Simulation summary

In$_4$GaN$_2$As$_3$ [Cm]
functional: PET-OMAD-S (machine-learned potential)
ΔE$_f$: 0.0 eV per atom

In$_4$GaP$_5$ [I$\bar{4}$]
functional: PET-OMat-S (machine-learned potential)
bulk modulus K: 61 GPa

RbCdSbCl$_6$ [P312], -1.2% equibiaxial strain in (0001)
functional: MACE-MPA-0 (machine-learned potential)
strain energy per atom: 0.874 meV atom⁻¹
mean in-plane stress σ$_∥$ (positive = tensile): -0.331 GPa

Ga$_3$PAsSb [P3m1], uniaxially strained by +1% along [0001]
functional: DFT-HSE06
calculated band-gap energy: 0.3 eV

ZnAl$_2$O$_4$ spinel [Fd$\bar{3}$m]
functional: DFT-PBEsol
photon energy at which the absorption coefficient reaches 10 μm⁻¹: 5.079 eV
optical reflectivity at a wavelength of 589 nm: 9.469 %
refractive index at 589 nm: 1.889
Im(ñ) at 589 nm: 0.000
refractive index at 193 nm: 2.105
Im(ñ) at 193 nm: 0.267
measured: refractive index 1.79 (spinel, at 589 nm, mineral gahnite)

PbMn$_2$Cl$_6$ [P$\bar{3}$1m], uniaxially strained by +1% along [0001]
functional: PBEsol+DMFT
largest screened d-shell local moment in the paramagnetic phase: 4.850 μB
highest instantaneous on-site magnetic moment of the d electrons: 4.864 μB

Ga$_2$Al$_4$N$_5$P [P3m1]
functional: PET-OMat-S (machine-learned potential)
ΔE$_f$: -0.9 eV per atom

MoNi$_2$Si$_2$ [I4/mmm]
functional: WC
ΔE$_f$: -0.4 eV per atom

BaAg$_2$ZnSb [Imm2]
functional: DFT-PBEsol
bulk modulus K: 58 GPa

Co$_2$Pt$_7$ [P$\bar{3}$1m]
functional: DFT-HSE06
ΔE$_f$: -0.3 eV per atom

Ba3FeSn2O9 [P-3m1]
functional: AM05
calculated band-gap energy: 0.0 eV

ZrScRu7 [Cm]
functional: SevenNet-l3i5 (machine-learned potential)
ΔE$_f$: -0.2 eV per atom

Cr$_2$NbVO$_8$ [Pmmm], keeping the Ti$_2$NbVO$_8$ lattice
functional: BLYP
DOS within ~0.4 eV of E$_F$: 0.394 states/eV per atom
spin polarization ratio near the Fermi energy: 91.44 %
largest on-site spin moment: 2.612 μB

VSnS$_2$Se$_2$ [Pm], under biaxial strain of +4.5% in the (100) plane, other dimensions fixed
functional: DFT (LDA)
total magnetic moment per atom: 0.1 μB per atom

Sc4Pt3Zn [P4/mmm], +1.6% biaxial strain in the (001) plane
functional: DFT-PBEsol
remark: doubtful
strain energy per atom: 4.650 meV atom⁻¹

SnCdSeTe [R3m], keeping the SnGeSeTe lattice
functional: rVV10
DOS within ~0.2 eV of E$_F$: 0.119 states/eV per atom

IrCo5 [P-62m]
functional: DFT-HSE06
calculated band-gap energy: 0.0 eV

ScGaAl$_2$O$_6$ [P$\bar{3}$m1]
functional: DFT-r2SCAN
volume per atom: 10 Å³/atom

ScTaS$_4$ [P2/m], +0.8% equibiaxial strain in (100)
functional: DFT (LDA)
remark: doubtful: the gap is so narrow that the bands may be crossed or inverted
calculated band-gap energy: 0.1 eV

CB$_4$Cl$_6$O [R3m], pressure: 1.5 GPa
functional: MACE-MPA-0+D3(BJ) (machine-learned potential)
volume per atom: 20 Å³/atom
measured: CB4Cl6O (R3m) at ambient pressure: volume 22.69 Å³/atom (292 K, diffraction)

anatase HfO$_2$
functional: SCAN+rVV10
calculated E$_g$ (direct): 5.222 eV
measured: HfO2 (monoclinic, P21/c): smallest direct gap 5.61 eV (powder, 300 K, diffuse reflectance)

monoclinic Zn₄SSeTe₂ [C2/m]
functional: AM05
volume per atom: 20 Å³/atom

Cu2ZnSiSe4 [Pmn21], +2% biaxial strain in the (010) plane, other dimensions held
functional: r2SCANh
calculated E$_g$ (direct): 1.424 eV
measured: unstrained Cu2ZnSiSe4 (wurtz-stannite, Pmn21): smallest direct gap 2.35 eV (300 K)

In3BP4 [Imm2], -1.2% biaxial strain in the (001) plane
functional: DFT-PBEsol
volume per atom: 22 Å³/atom